Calculated properties

According to HSEsol, Fe5Al2(10-11) (R-3m, No. 166) (10.2 Å thick film) has a density of states within about 0.2 eV of the Fermi energy of 0.300 states/eV per atom, a spin polarization P close to the Fermi level of -15.16 % and a largest local magnetic moment (spin contribution) of 3.224 μ_B. At the r2SCAN+SOC level, the (11-20) surface of Ti3TaC2N2 (R-3m) (6.1 Å film) shows a density of states within about 0.2 eV of the Fermi energy of 0.478 states/eV per atom. At the r2SCAN+SOC level, LaYBi2(11-20) (R-3m, No. 166) (6.8 Å thick film) shows a density of states within about 0.2 eV of the Fermi energy of 0.550 states/eV per atom. According to r2SCAN meta-GGA, the (100) surface of Rh3Sn4 (C2/m) (6.3 Å film) has a density of states within about 0.2 eV of the Fermi energy of 0.542 states/eV per atom. According to vdW-DF3-opt2, Zr6Ru5Pd(001) (Immm, No. 71) (6.9 Å thick film) has a density of states within about 0.2 eV of the Fermi energy of 0.797 states/eV per atom. At the DFT (PBEsol) level, a (101) film of MoSi2 (about 12 Å thick, with Al for the outermost Si) shows a density of states within about 0.2 eV of the Fermi energy of 0.763 states/eV per atom. According to DFT (PBEsol), a (010) surface slab of Mg5Rh6Bi (~13 Å thick ({110} of the parent cubic lattice), outermost Mg replaced by Li) has a density of states within about 0.2 eV of the Fermi energy of 0.718 states/eV per atom. According to HSE06 hybrid DFT, MgZr3Co2(110) (P4/mmm, No. 123) (6.5 Å thick film) (remark: doubtful) has a density of states within about 0.2 eV of the Fermi energy of 0.432 states/eV per atom. At the r2SCAN+SOC level, V4InC2As (P-6m2, No. 187) shows a density of states within about 0.2 eV of the Fermi energy of 0.614 states/eV per atom. According to PBEsol+SOC, PrAlGe (I4_1md, No. 109) has a density of states within about 0.2 eV of the Fermi energy of 3.193 states/eV per atom, a largest local magnetic moment (spin contribution) of 1.927 μ_B and a maximum absolute local orbital moment of 1.994 μ_B. In the lab, PrAlGe (I41md) shows an ordered moment of 2.29 μB (for Pr, at 1.6 K, by neutron diffraction, on a powder). According to r2SCAN meta-GGA, the (001) surface of Sc3GeTe2 (Fddd) (18.0 Å film) has a density of states within about 0.2 eV of the Fermi energy of 0.447 states/eV per atom. According to HSE06 hybrid DFT, the (110) surface of La5RuSe4 (I4/m) (13.4 Å film) has a density of states within about 0.2 eV of the Fermi energy of 0.347 states/eV per atom.